Computed values

1. GeFe2O4 [Fd-3m], magnetic ordering: ferromagnetic: GGA-PBEsol theoretical E_gap 0.00 eV [measured: GeFe2O4 (spinel, Fd-3m): optical gap = 2.3 eV (single crystal, approximate, optical absorption edge)]
2. Cs2Se [P63/mmc]: GW (G0W0@PBEsol) theoretical E_gap 3.15 eV
3. Sc2InAlN4 [Pmmm], at 5 GPa: HSE theoretical E_gap 1.99 eV
4. chalcopyrite AgInSe2 [I-42d]: r²SCAN theoretical E_gap 0.31 eV [measured: band gap = 1.18 eV]
5. rhombohedral NbLiO3 [R3c]: GLLB-SC theoretical E_gap 6.02 eV [measured: optical gap = 3.78 eV (single crystal, indirect, non-reduced crystal, optical absorption)]
6. zinc blende ZnO, uniaxial strain ∥ [111]: -3%: GW (G0W0@LDA) theoretical E_gap 2.12 eV [measured: unstrained ZnO (zinc blende, F-43m): band gap = 3.27 eV]
7. SrHfO3 [P4/mbm], -1.5% biaxial strain in the (110) plane: GGA-PBE theoretical E_gap 3.72 eV [measured: unstrained SrHfO3 (cubic perovskite, Pm-3m): band gap = 6.1 eV]
8. ordered Sn0.5Si0.5SSe [C2], (001) plane strained biaxially by +4.5%: HSE06@PBE theoretical E_gap 2.59 eV
9. ordered GaTe0.5Se0.5 [P3m1], external pressure of 2 GPa: PBE+D3 theoretical E_gap 0.36 eV [measured: GaTe0.5Se0.5 (alloy, monoclinic, C2/m): band gap = 1.8 eV (nanostructure, photoluminescence)]
10. InNaClI [P4/mmm]: HSE06@PBE theoretical E_gap 1.25 eV
11. InGaAlP3 [Cm], -0.5% uniaxial strain along [010]: PBE+D3 theoretical E_gap 1.53 eV
12. ordered In0.25Ga0.75Se [Cm], +1.6% biaxial (100) strain at constant perpendicular cell length: rev-vdW-DF2 theoretical E_gap 0.17 eV